A sheet of HfSn2Se6 (No. 12) (1 layer thick) was studied in HSE06@PBE, where its computed smallest direct gap equals 1.532 eV.
Within HSE06@PBE, the (10-10) surface of Cs2ClBr (R-3m) (8.9 Å film) is found to have a computed smallest direct gap of 4.332 eV.
The (110) surface of chalcopyrite copper indium sulfide (7.8 Å slab) was studied in r2SCAN, where its computed smallest direct gap equals 0.973 eV. In the lab, bulk CuInS2 (I-42d) shows a band gap of 1.5 eV (optical absorption and thermoreflectance).
The (11-20) surface of Na3YCl6 (sodium yttrium chloride) (No. 148) (7.0 Å slab) was studied in HSE06@PBE, where its computed smallest direct gap equals 6.122 eV.
A sheet of W2Se3Te (Pmc21) (1 layer) was studied in HSE06@PBE, where its computed smallest direct gap equals 1.939 eV.
Within RPBE, GaNbO4 (gallium niobate) (No. 12) is found to have a computed smallest direct gap of 3.829 eV.
Within HSE06@PBE, a sheet of WMoS4 (Pmmn) (3 layers) is found to have a computed smallest direct gap of 2.101 eV. As measured, bulk WMoS4 (alloy, P63/mmc) has a smallest direct gap of 1.85 eV (photoluminescence).
The (100) surface of SnSiGe2 (C2/m) (20.5 Å film, hydrogen-capped) was studied in HSE06, where its computed smallest direct gap equals 0.677 eV.
The (110) surface of ordered Mg0.5Zn0.5O (No. 123) (10.6 Å slab) was studied in HSE06@PBE, where its computed smallest direct gap equals 4.298 eV. In the lab, Mg0.5Zn0.5O (alloy, P63mc) shows a band gap of 4.5 eV (film).
Within PBEsol, the (110) surface of chalcopyrite silver aluminum selenide (8.5 Å slab) is found to have a computed smallest direct gap of 1.744 eV. In the lab, bulk AgAlSe2 (chalcopyrite, I-42d) shows a band gap of 2.55 eV.
The (11-20) surface of ordered Ga0.25Al0.75Sb (No. 160) (8.7 Å slab) was studied in r2SCAN+D3(BJ), where its computed smallest direct gap equals 1.376 eV.
Within HSE06, the (110) surface of Cs2PtH3F3 (Fmm2) (12.4 Å film) is found to have a computed smallest direct gap of 3.894 eV.